First-principles data

[r2SCAN+SOC] ScTe (Fm-3m) (remark: without LO-TO splitting): highest zone-center phonon = 199 cm⁻¹
[AM05] L12 VPd3 (remark: not the ground state): calculated band gap = 0.00 eV
[GGA-PBEsol] LiCaP (P-62m), +1% biaxial strain in the (0001) plane: strain normal to the (0001) plane = -0.443 %
[rev-vdW-DF2] Pb7GeO8 (Cm): mean distance from the Pb site to its 4 nearest neighbours = 2.425 Å
[r2SCAN meta-GGA] MoS2, atomically thin sheet (remark: without LO-TO splitting): highest zone-center phonon = 470 cm⁻¹
[PET-MAD-S 1.6 (machine-learned potential)] Ga5AlN6 (Cm), under biaxial strain of +3% in the (100) plane: energy relative to the unstrained cell = 23.89 meV/atom, mean in-plane stress, positive in tension = 11.03 GPa
[MACE-MPA-0 (machine-learned potential)] Nb4N2O (P-6m2): volume = 13.0 Å³ per atom
[GGA-PBE] ordered Mg0.625Hg0.375S0.5Se0.5 (R3m) (remark: doubtful: the gap is so narrow that the bands may be crossed or inverted): calculated smallest direct gap = 0.078 eV
[GGA-PBE] CoNi3Si8 (C2/m), +1.5% biaxial strain in the (010) plane: volume = 13.4 Å³ per atom
[vdW-DF-C09] Sn4Pb4C5Ge3 (P3m1) (remark: doubtful: it includes the strain energy of another functional's geometry): formation energy = 0.94 eV per atom
[HSE06@PBE] Ga2AlAs3 (Imm2): calculated band gap = 1.62 eV
[MACE-MPA-0 (machine-learned potential)] Ti2GeO6 (C222): formation energy = -2.72 eV per atom
[GW (G₀W₀@PBE)] SrHfO3 (R3m), pressure: 5 GPa: calculated smallest direct gap = 5.825 eV; vs measured: SrHfO3 (Pnma): band gap 6.1 eV (film, spectroscopic ellipsometry)
[HSE06@PBE] Na2Bi2Se3S (Imm2): calculated band gap = 0.85 eV
[HSE06@PBE] ordered PbS0.5Se0.5, atomically thin sheet, uniaxial strain of +2% in the sheet plane, transverse to the shortest primitive vector, no Poisson relaxation: calculated band gap = 1.89 eV
[PET-MAD-S 1.6 (machine-learned potential)] V4Ag5 (I4/mmm): volume = 15.8 Å³ per atom
[PET-OMat-S (machine-learned potential)] Ti3NiSi8 (Cmmm): bulk modulus = 120 GPa
[GGA-PBEsol] NiNbO4 (Immm), on the lattice of FeNbO4: magnetic moment = 0.00 μB per atom
[PET-OMat-S (machine-learned potential)] ordered In0.25Ga0.375Al0.375N (Pm): elastic Debye temperature = 595.5 K
[GGA-PBEsol] GaAl3S4 (I-42m), at 2.5 GPa: change in volume = -6.261 %
[optB88-vdW] BaPbSn2O6 (P4/mmm): calculated smallest direct gap = 1.945 eV
[r2SCAN meta-GGA] K2GeBr6 (P4/mnc): volume = 31.2 Å³ per atom
[SevenNet-0 (machine-learned potential)] TaW2Mo (P2/m), +2% strain applied along the [010] axis: volume = 16.7 Å³ per atom
[r2SCAN meta-GGA] InTe (P63/mmc): calculated band gap = 0.51 eV; vs measured: InTe (P63/mmc): band gap 1.8 eV (film, 2 layers, scanning tunnelling spectroscopy)
[r2SCAN meta-GGA] In2AlP2Sb (Imm2), +1% strain applied along the [001] axis: volume = 26.8 Å³ per atom
[rVV10] MoReS4 (P-6m2): volume = 18.5 Å³ per atom
[GGA-PBE] ordered GeS0.5Te0.5 (Pm), under biaxial strain of +1.6% in the (001) plane: longest distance from Ge to its first shell of neighbours = 2.557 Å, strain normal to the (001) plane = -0.073 %
[r2SCAN+D3(BJ)] Mg2SiO4 (P-3m1), under biaxial strain of +3% in the (10-10) plane (remark: without LO-TO splitting): highest zone-center phonon = 943 cm⁻¹; vs measured: unstrained Mg2SiO4 (Fd-3m): highest zone-centre phonon 834 cm⁻¹ (Raman)
[GGA-PBEsol] ordered Cd0.5Zn0.5S (P3m1): formation energy = -0.69 eV per atom
[GGA-PBE] Sr2FeNbO6 (P4/mmm), using the Sr2AlNbO6 cell parameters: density of states within about 0.2 eV of the Fermi level = 0.286 states/eV per atom, spin polarisation near the Fermi level = -43.04 %, largest spin moment on one atom = 2.593 μB
[GGA-PBEsol] HfVO4 (Pc), AFM, alternating (001) planes: density of states within about 0.4 eV of the Fermi level = 0.413 states/eV per atom, largest spin moment on one atom = 0.611 μB, energy relative to the ferromagnetic start = 62.01 meV per V atom
[SevenNet-l3i5 (machine-learned potential)] PtNi3GeSi3 (Pm), -3% strain applied along the [001] axis: energy relative to the unstrained cell = 3.278 meV/atom, uniaxial stress, positive in tension = -2.606 GPa